According to HSE, As1 Co1 O4 (No. 10) has a computed energy gap of 4.19 eV. According to SG4, Al1 Au1 Sc1 (No. 190) (+1.6% equibiaxial strain in (10-10), other strain components zero) (remark: doubtful: the k-mesh, or the interpolation on it, may be too coarse) has a strain energy of 6.907 meV atom⁻¹. At the r²SCAN level, Ag1 Al1 Pb1 Se4 (No. 82) shows a V/N of 28.3 Å³/atom. According to HSE, Al1 B1 N1 P1 (No. 12) (at 5 GPa) has a computed minimum direct band gap of 2.344 eV and a hole effective mass (harmonic mean over directions) of 0.603 m_0. At the HSE level, La1 Lu2 O7 Ta1 (No. 63) ((001) biaxial strain, ε = +1.5%) shows a computed energy gap of 5.10 eV. At the PET-OMat-S+D3(BJ) (machine-learned potential) level, ruthenium tetraoxide (RuO4) (No. 121) shows an elastic stiffness coefficient c44 of 9.87 GPa and a ν (Hill average) of 0.203. At the HSE level, Ni3 Pt1 S6 (No. 155) (remark: doubtful: it includes the strain energy of another functional's geometry) shows an energy relative to the ordered R3 structure of 2.419 meV atom⁻¹. At the B1WC level, Al3 Ga1 Os2 (No. 5) shows a computed minimum direct band gap of 1.737 eV. At the MACE-MPA-0 (machine-learned potential) level, O8 Sn3 Sr2 (No. 12) shows a formation enthalpy of -2.28 eV/atom. According to GGA-PBEsol, Ba1 F1 Lu1 Te2 (No. 123) has a lowest zone-centre optic mode frequency (negative when imaginary) of 38.34 cm-1. In the lab, Ni3Sn (Fm-3m) shows a = 5.98 Å (diffraction). At the GGA-PBEsol level, Ni3Sn (Fm-3m) shows a cell parameter a of 5.848 Å, a ρ_calc of 9.790 g/cm3 and a mean distance to the closest neighbouring atom of 2.532 Å. According to rVV10, O4 S1 (No. 15) has a cell parameter a of 8.462 Å, a ρ_calc of 2.261 g/cm3, a mean distance to the closest neighbouring atom of 1.492 Å and a cell angle beta (conventional cell) of 118.1 degrees. In the lab, unstrained PuRh3 (Pm-3m) shows a volume of 16.11 Å³/atom (diffraction). At the r²SCAN level, PuRh3 (Pm-3m) (+2% biaxial strain in the (110) plane) shows a V/N of 16.0 Å³/atom. According to optB86b-vdW, Ag2 Ba1 Ga3 (No. 191) has a computed energy gap of 0.00 eV. At the v2-sregTM level, C2 Fe2 Sm1 (No. 139) ((100) biaxial strain, ε = +3%) shows a net magnetic moment μ of 1.05 Bohr magnetons per atom. According to vdW-DF-cx, AuAgZn2 (Fm-3m) has an elastic stiffness coefficient c44 of 86.87 GPa and a ν (Hill average) of 0.381. According to SCAN, Ge4 Ni3 (No. 166) (remark: doubtful: it includes the strain energy of another functional's geometry) has a formation enthalpy of -0.27 eV/atom. At the WC level, Cd2HgZnTe4 (Cm) (+4.5% shear strain between [001] and [010]) (remark: doubtful: the gap is so narrow that the bands may be inverted) shows a me* of 0.04 m_0. At the GGA-PBEsol level, Ca4 O10 Ti3 (No. 139) (at 5 GPa) shows a hole effective mass (harmonic mean over directions) of 1.234 m_0. According to GGA-PBEsol, C1 Cr1 N1 Ti3 (No. 38) has a ρ_calc of 5.285 g/cm3, a mean distance to the closest neighbouring atom of 1.995 Å, a cell parameter a of 2.987 Å, a lattice constant b of 6.988 Å, a c of 6.672 Å and a mean Cr-site bond distance (CN = 3) of 1.946 Å. According to HSE, Ga2 Mg2 Sn3 (No. 2) (in the In2Ga2Sn3 lattice) has a N(E) within ~0.2 eV of EF of 0.425 states/eV per atom. According to MS1, Al5 Co2 Ir2 Pt1 (No. 12) (remark: doubtful: it includes the strain energy of another functional's geometry) has a formation enthalpy of -0.88 eV/atom. At the HSE level, Cu2 Hg1 S2 Se1 Si1 Te1 (No. 1) ((001) biaxial strain, ε = -1.5%) shows a me* of 0.16 m_0. At the mBJ level, I2 Se1 Sr2 (No. 166) shows a hole effective mass (harmonic mean over directions) of 1.019 m_0. At the GGA-PBEsol level, Ag3 F7 Ti1 (No. 160) shows a computed minimum direct band gap of 1.412 eV. According to WC, T′-lanthanum copper oxide (+1.8% [001]/[110] shear strain) has a N(E) within ~0.2 eV of EF of 0.147 states/eV per atom. At the r²SCAN level, Al3 As2 In3 P4 (No. 156) (+3% equibiaxial strain in (0001), other strain components zero) shows a me* of 0.10 m_0. According to MVS, YIrFeB2 (I-4m2) has a N(E) within ~0.2 eV of EF of 0.355 states/eV per atom. At the HSE level, Al3 As2 In4 P5 (No. 160) (+2% strain applied along the [11-20] axis) shows a computed energy gap of 1.64 eV. According to HSE06+D3(BJ), CCl3F3Ge (C2/m) (remark: doubtful) has a me* of 2.25 m_0. According to LDA+SOC, In1 Pt2 Sc3 (No. 123) has a N(E) within ~0.2 eV of EF of 0.726 states/eV per atom. Experiment gives C26H10F4S4 (P21/c) at ambient pressure a volume of 11.46 Å³/atom (113 K, diffraction). According to r2SCAN+D3(BJ), C26H10F4S4 (No. 14) (at 1 GPa) has a V/N of 10.6 Å³/atom.